Computed values

Crystal  Symmetry  Case  experiment  Method  Remark  Result
V$_2$Rh$_3$  No. 71  under 4 GPa  -  PBEsol  -  density of states within about 0.2 eV of the Fermi level 1.050 states/eV per atom
Ti$_6$C  No. 162  same cell size and shape as Ti$_6$N  -  r2SCAN+rVV10  -  density of states within about 0.2 eV of the Fermi level 0.724 states/eV per atom
IrAlCu$_6$  No. 123  -  -  WC  -  density of states within about 0.2 eV of the Fermi level 0.269 states/eV per atom
MgWRh$_2$  No. 123  +3% (100) biaxial strain  -  PBEsol  -  density of states within about 0.2 eV of the Fermi level 0.667 states/eV per atom; mean in-plane stress, positive in tension 8.887 GPa
Fe$_7$Ga  No. 139  +1.5% (110) biaxial strain  -  PBEsol  -  density of states within about 0.2 eV of the Fermi level 0.980 states/eV per atom; spin polarisation near the Fermi level 0.64 %; largest spin moment on one atom 2.351 μB; energy relative to the unstrained cell 2.969 meV/atom; mean in-plane stress, positive in tension 3.027 GPa
TiZnGa  No. 187  -  -  HSEsol  -  density of states within about 0.2 eV of the Fermi level 0.274 states/eV per atom; mean Fermi velocity 5.114 10⁵ m/s; shear modulus (Hill average) 94.01 GPa; Young's modulus (Hill average) 227.8 GPa; elastic constant C11 262.1 GPa; elastic constant C12 86.62 GPa
KSr$_2$Ca$_3$  No. 123  -  -  PBEsol+D3(BJ)  -  density of states within about 0.2 eV of the Fermi level 1.071 states/eV per atom
Y$_3$Rh$_2$Ag  No. 123  +1.5% biaxial strain parallel to (001), zero out-of-plane strain  -  WC  doubtful  density of states within about 0.2 eV of the Fermi level 0.736 states/eV per atom; energy relative to the unstrained cell 5.560 meV/atom
Ca$_2$CoPtN  No. 123  -  -  HSE06  -  density of states within about 0.2 eV of the Fermi level 0.248 states/eV per atom; shear modulus (Hill average) 48.12 GPa; Young's modulus (Hill average) 123.2 GPa; elastic constant C11 143.6 GPa; elastic constant C12 35.25 GPa; elastic constant C13 52.91 GPa
AlTlBi2  I-42d  -  -  WC  -  density of states within about 0.2 eV of the Fermi level 0.118 states/eV per atom
ScZrNi4Ga2  P-6m2  on the lattice of LaZrNi4Ga2  -  LDA  -  density of states within about 0.2 eV of the Fermi level 0.692 states/eV per atom
BaAuIn5  P4/mmm  -  -  HSE06  doubtful: the k-mesh, or the interpolation on it, may be too coarse  density of states within about 0.2 eV of the Fermi level 0.391 states/eV per atom
ZrCuIn$_2$  No. 123  same cell size and shape as ZrAgIn$_2$  -  PBEsol  -  density of states within about 0.2 eV of the Fermi level 0.390 states/eV per atom; mean Fermi velocity 5.598 10⁵ m/s
Zr$_3$TeSe$_5$  No. 157  same cell size and shape as Ti$_3$TeSe$_5$  -  vdW-DF3-opt1  -  density of states within about 0.2 eV of the Fermi level 0.263 states/eV per atom
ordered Ga$_{0.25}$Al$_{0.75}$  No. 65  -  -  PBEsol  -  density of states within about 0.2 eV of the Fermi level 0.387 states/eV per atom; Drude plasma energy (mean over directions) 11.99 eV; resistivity times mean free path, ρλ (mean over directions) 5.253 10⁻¹⁶ Ω m²
W2N  P63/mmc  -  -  r²SCAN  -  density of states within about 0.2 eV of the Fermi level 0.572 states/eV per atom
MgSc$_2$Ti  No. 123  -  -  LDA  -  density of states within about 0.2 eV of the Fermi level 1.115 states/eV per atom; mean Fermi velocity 1.842 10⁵ m/s
WPt$_2$SSe$_5$  No. 156  -  -  r2SCAN+rVV10  -  density of states within about 0.2 eV of the Fermi level 0.134 states/eV per atom
Zr$_6$CdGa  No. 200  -  -  r²SCAN  -  density of states within about 0.2 eV of the Fermi level 0.547 states/eV per atom
Sr2Ni2Si5Ge  Amm2  at 6 GPa  -  optB88-vdW  -  density of states within about 0.2 eV of the Fermi level 0.305 states/eV per atom
Pd$_5$Sn  No. 155  -  -  SCAN+rVV10  -  density of states within about 0.2 eV of the Fermi level 0.599 states/eV per atom
BaMnGe  No. 129  -  ordered moment = 3.7 μB (for Mn, by neutron diffraction)  WC  -  density of states within about 0.2 eV of the Fermi level 0.945 states/eV per atom; spin polarisation near the Fermi level -32.99 %; largest spin moment on one atom 3.462 μB
YNiCdSi2  I-4m2  -  -  LAK  -  density of states within about 0.2 eV of the Fermi level 0.232 states/eV per atom
VPtGe  No. 11  -  -  vdW-DF-cx  -  density of states within about 0.2 eV of the Fermi level 0.528 states/eV per atom